Simulation summary

PBE run on rhombohedral ordered Ga0.6Al0.4P (space group R3m, No. 160) finished: formation energy per atom = -0.5 eV/atom
revPBE run on trigonal Mg4SrBaSb4 (space group P-3m1, No. 164) (remark: doubtful: it includes the strain energy of another functional's geometry) finished: formation energy per atom = -0.8 eV/atom
PBEsol run on monoclinic ScLuSi2O7 (space group C2/m, No. 12), C2 ordering, 67% unlike pairs finished: formation energy per atom = -3.3 eV/atom
PET-OMat-S (machine-learned potential) run on rhombohedral BiInSe2 (space group R-3m, No. 166) finished: formation energy per atom = -0.4 eV/atom
PBEsol run on orthorhombic MnCaAsBr (space group Pmm2, No. 25) (remark: not the ground state) finished: formation energy per atom = -0.6 eV/atom
AM05 run on hexagonal CrVN2 (space group P6_3/mmc, No. 194) (remark: doubtful: it includes the strain energy of another functional's geometry) finished: formation energy per atom = -1.0 eV/atom
optB88-vdW run on hexagonal MoHfS4 (space group P-6m2, No. 187) (remark: doubtful: it includes the strain energy of another functional's geometry) finished: formation energy per atom = -1.3 eV/atom
optB88-vdW run on Hg2AsBr (space group P3m1) finished: formation energy per atom = -0.2 eV/atom
PBE run on orthorhombic Ti2ZrHfS8 (space group Amm2, No. 38) finished: formation energy per atom = -1.1 eV/atom
r2SCAN run on orthorhombic NbTiSi4 (space group F222, No. 22) (remark: doubtful: it includes the strain energy of another functional's geometry) finished: formation energy per atom = -0.5 eV/atom
rev-vdW-DF2 run on trigonal Sc2Ge2Te5 (space group P-3m1, No. 164) finished: formation energy per atom = -0.7 eV/atom
PBEsol run on orthorhombic Fe6CoMn (space group Pmm2, No. 25) finished: formation energy per atom = 0.0 eV/atom
PET-MAD-S 1.6 (machine-learned potential) run on AlTi3C2 MAX phase finished: formation energy per atom = -0.9 eV/atom
RPBE run on tetragonal VHf2AlO8 (space group I-4, No. 82) (remark: doubtful: it includes the strain energy of another functional's geometry) finished: formation energy per atom = -2.8 eV/atom
MACE-MPA-0 (machine-learned potential) run on orthorhombic NiPdPtFe (space group Pmm2, No. 25) finished: formation energy per atom = -0.1 eV/atom
rVV10 run on Al2NP (space group P-6m2) finished: formation energy per atom = 0.0 eV/atom
PET-OMat-S (machine-learned potential) run on WAg (space group Cmme) finished: formation energy per atom = 0.3 eV/atom
LDA run on trigonal B3NP2 (space group P3m1, No. 156) (remark: doubtful: it includes the strain energy of another functional's geometry) finished: formation energy per atom = -0.4 eV/atom
revTPSS run on monoclinic NiIr3GeSi3 (space group Pm, No. 6) (remark: doubtful: it includes the strain energy of another functional's geometry) finished: formation energy per atom = -0.6 eV/atom
r2SCAN+D3(BJ) run on W2Ta2Se7Te (space group Pm) finished: formation energy per atom = -0.7 eV/atom
PET-OMat-S (machine-learned potential) run on hexagonal AgC12 (space group P6/mmm, No. 191) (remark: doubtful: it includes the strain energy of another functional's geometry) finished: formation energy per atom = 0.1 eV/atom
MACE-MPA-0 (machine-learned potential) run on Mg2CdZnS4 (space group Pm) finished: formation energy per atom = -1.1 eV/atom
revTPSS run on rhombohedral Pb3Si7 (space group R3m, No. 160) (remark: doubtful: it includes the strain energy of another functional's geometry) finished: formation energy per atom = 0.5 eV/atom
PET-MAD-S 1.6 (machine-learned potential) run on Ga6AlSb7 (space group R3m) finished: formation energy per atom = -0.2 eV/atom
LDA run on orthorhombic ZrGe2SiO8 (space group Imm2, No. 44) finished: formation energy per atom = -2.6 eV/atom
PBE+U run on orthorhombic V4YLa3O16 (space group C222, No. 21) finished: formation energy per atom = -3.2 eV/atom
AM05 run on tetragonal VTaSe5 (space group I4mm, No. 107) (remark: doubtful: it includes the strain energy of another functional's geometry) finished: formation energy per atom = -0.2 eV/atom
r2SCAN run on L12 Co3Pd (remark: doubtful: it includes the strain energy of another functional's geometry) finished: formation energy per atom = 0.0 eV/atom
PBE run on hexagonal Pd2LaGe3 (space group P6/mmm, No. 191) finished: formation energy per atom = -0.6 eV/atom
LAK run on cubic perovskite NbKO3 finished: formation energy per atom = -2.8 eV/atom; vs measured: NbKO3 (orthorhombic perovskite, Amm2): formation enthalpy -1336 kJ/mol (powder, 298 K, oxide melt solution calorimetry with thermochemical cycle)
PBEsol run on orthorhombic TiCdO3 (space group Imma, No. 74) finished: formation energy per atom = -2.3 eV/atom; vs measured: TiCdO3 (phase not stated): formation enthalpy -1231 kJ/mol (298 K)
PBEsol run on rhombohedral ordered Sn0.7Si0.3 (space group R3m, No. 160) finished: formation energy per atom = 0.1 eV/atom